Calculated properties

| compound | space group | system | theory | remark | result | experiment |
|---|---|---|---|---|---|---|
| PdGeF<sub>6</sub> | #148 | (10-11) surface plane, outermost layer a half layer of Pd, subsurface F, from the bulk band edges | HSE06 | - | electron affinity 6.31 eV | - |
| Nb<sub>2</sub>O<sub>2</sub>(SO<sub>4</sub>)<sub>3</sub> | #33 | Cu<sub>i</sub> | r²SCAN with HSE06 band edges | further charges may be stable | unpaired electrons (charge +3) 0.00; unpaired electrons (charge +2) 1; unpaired electrons (charge +1) 0.00; unpaired electrons (charge 0) 1 | - |
| InAl<sub>2</sub>Sb<sub>3</sub> | #9 | Sb<sub>Al</sub>, Wyck. 4a, frac. coords. 0.0 0.42 1.0, most defect-favoring growth limit | r²SCAN+rVV10 with HSE06 band edges | - | formation energy with Fermi level at valence band top (charge +2) 0.38 eV; formation energy with Fermi level at valence band top (charge +1) 0.88 eV; formation energy with Fermi level at valence band top (charge 0) 1.77 eV; formation energy with Fermi level at valence band top (charge -1) 3.18 eV; formation energy with Fermi level at valence band top (charge -2) 4.75 eV; formation energy with Fermi level at valence band top (charge -3) 6.60 eV | - |
| Bi3Al5O12 | Ia-3d | interstitial Bi, in the growth that favours it most | r²SCAN with HSE06 band edges | - | formation energy with Fermi level at valence band top (charge -2) 15.27 eV; formation energy with Fermi level at valence band top (charge -3) 18.20 eV | - |
| Y<sub>7</sub>Ru<sub>2</sub>Te<sub>2</sub> | #44 | (010) surface plane, outermost layer Y, subsurface Y and Y and, on the other side, outermost layer YTe<sub>2</sub>, subsurface Y | r2SCAN | - | mean surface energy 0.77 J/m²; mean tensile surface stress averaged over directions 0.3 N/m | - |
| MoTe<sub>2</sub> (molybdenum(IV) telluride) | #187 | (0001) surface plane, outermost layer Te, subsurface Mo, from the bulk band edges | r²SCAN+rVV10 | - | electron affinity 3.95 eV | MoTe2 (P63/mmc): electron affinity = 4.14 eV (film, 5.6 nm, UPS valence edge combined with the Tauc gap) |
| CaLaRh | #156 | - | r²SCAN+rVV10 | - | nearest neighbours (La–Rh) 2.74 Å; nearest neighbours (Ca–Rh) 2.91 Å | - |
| V<sub>2</sub>Ru<sub>3</sub>Zn | #123 | (101) surface plane, outermost layer VRu, subsurface RuZn | r2SCAN | - | tensile surface stress averaged over directions 2.0 N/m | - |
| YInSeS | #160 | - | r²SCAN+rVV10 | - | nearest neighbours (Y–S) 2.70 Å; nearest neighbours (Y–Se) 2.91 Å; nearest neighbours (In–Se) 3.10 Å | - |
| Al<sub>7</sub>BN<sub>8</sub> | #8 | La<sub>Al</sub>, 4b lattice site, (x, y, z) = (0.34, 0.24, 0.17), growth limit where this defect forms most easily | r²SCAN with HSE06 band edges | further charges may be stable | formation energy with Fermi level in mid gap 3.35 eV | - |
| BeTe (beryllium telluride) | #216 | Sb<sub>Te</sub>, at the allowed chemical potentials that minimize its formation energy | r²SCAN with HSE06 band edges | further charges may be stable | formation energy with Fermi level in mid gap 0.43 eV | - |
| BiS<sub>2</sub> (bismuth disulfide) | #12 | As<sub>S</sub>, atomic position 4i: 0.42, 0, 0.47 | DD-RSH-CAM | - | transition level above valence band (+3/+1) 0.53 eV; transition level below conduction band (+3/+1) 1.12 eV; transition level above valence band (+1/-1) 0.57 eV; transition level below conduction band (+1/-1) 1.08 eV | - |
| BaSr<sub>3</sub>Ir | #4 | (100) surface plane, outermost layer 2 Sr, subsurface Ir | r²SCAN+rVV10 | - | outer atoms move out from slab middle (Sr) -0.09 Å | - |
| chalcopyrite copper aluminium disulphide | - | H<sub>i</sub> | r²SCAN with HSE06 band edges | further charges may be stable | transition level above valence band (+1/-1) 1.31 eV; transition level below conduction band (+1/-1) 1.85 eV | - |
| MgAl<sub>2</sub> | #141 | (103) surface plane, outermost layer MgAl<sub>2</sub>, subsurface MgAl<sub>2</sub>, pattern: 2 of 2 that end so | r2SCAN | - | tensile surface stress averaged over directions 0.9 N/m | - |
| AgInTeSe | Cc | (110) surface, ending in Ag over Te, from the bulk band edges | r²SCAN+rVV10 | - | ionization energy 5.32 eV | - |
| wurtzite gallium mononitride | #186 | Be<sub>Ga</sub>–Li<sub>Ga</sub> pair | HSE06 | the host may rearrange around Be_Ga–Li_Ga(0) | transition level above valence band (0/-2) 1.08 eV; transition level below conduction band (0/-2) 2.12 eV | - |
| Ge<sub>3</sub>Sb<sub>4</sub>O<sub>12</sub> | #220 | neutral V<sub>O</sub>, O-rich chemical potentials | r2SCAN | - | formation energy 3.54 eV | - |
| Cu2CdSiTeSe3 | Cm | Se on Te's site, in the growth that favours it most | r²SCAN with HSE06 band edges | Its formation energy is below zero at every Fermi level, so either the crystal takes up this defect in bulk, or a competing phase that would limit it isn't listed | formation energy with Fermi level in mid gap -0.12 eV | - |
| tellurobismuthite (dibismuth tritelluride) | - | (01-111) surface plane, outermost layer Te (out of BiTe), subsurface Bi (out of BiTe) and Te, from the bulk band edges | r²SCAN+rVV10 | - | ionization energy 5.01 eV | Bi2Te3 (R-3m): ionisation energy = 5.3 eV (photoemission threshold) |
| BaPt | P63/mmc | (0001) surface, ending in half a plane of Pt over Ba | r2SCAN | - | tensile surface stress averaged over directions 0.8 N/m | - |
| MgSnP<sub>2</sub> | #122 | - | r2SCAN | - | volume 25.0 Å³ per atom | - |
| Nd3ReO7 | Cmcm | (101) surface, ending in half a plane of O over O and O, from the bulk band edges | r2SCAN | 4f levels left out | electron affinity 3.44 eV | - |
| Sc<sub>5</sub>Ge<sub>3</sub> | #193 | (10-11) surface plane, outermost layer a half layer of Sc, subsurface Ge, Sc, ScGe, Sc, Ge and 2 Sc | r2SCAN | - | tensile surface stress averaged over directions 0.9 N/m | - |
| LiAg<sub>2</sub>PS<sub>4</sub> | #121 | F<sub>S</sub> | HSE06 | - | transition level above valence band (+1/-1) 1.35 eV; transition level below conduction band (+1/-1) 1.41 eV | - |
| CoAuF<sub>6</sub> | #2 | (010) surface plane, outermost layer F, subsurface F and F, from the bulk band edges | HSE06 | - | electron affinity 6.96 eV | - |
| Mo0.233Mn0.767B | Cmcm | random alloy | r2SCAN | - | mixing energy 35.1 meV/atom; interaction parameter 0.392 eV per shared site; net spin moment 0.91 μB/atom; density 6.93 g/cm³; volume above Vegard's law 2.8 % | - |
| CaLaAl3O7 | P21 | (001) surface, ending in O over LaAlO | r2SCAN | - | filled surface states above valence top 1.03 eV; tensile surface stress averaged over directions -0.2 N/m | - |
| Ag<sub>4</sub>P<sub>2</sub>S<sub>7</sub> | #15 | Sr<sub>Ag</sub>, site (0.04, 0.22, 0.05), multiplicity 8, Wyckoff letter f | HSE06 | - | transition level above valence band (+1/-1) 1.70 eV; transition level below conduction band (+1/-1) 1.20 eV | - |
| cubic gallium monoarsenide | - | H<sub>As</sub> | r²SCAN with HSE06 band edges | - | transition level above valence band (+2/0) 0.44 eV; transition level below conduction band (+2/0) 0.91 eV; transition level above valence band (0/-2) 0.99 eV; transition level below conduction band (0/-2) 0.36 eV | - |
| In4As3P | Pmm2 | (010) surface, ending in InAs over InAs and InAs, from the bulk band edges | HSE06 | - | electron affinity 4.59 eV | - |
| double perovskite Ba<sub>2</sub>MgMoO<sub>6</sub> | - | K<sub>Ba</sub> | r²SCAN with HSE06 band edges | - | transition level above valence band (0/-1) 0.75 eV; transition level below conduction band (0/-1) 2.70 eV | - |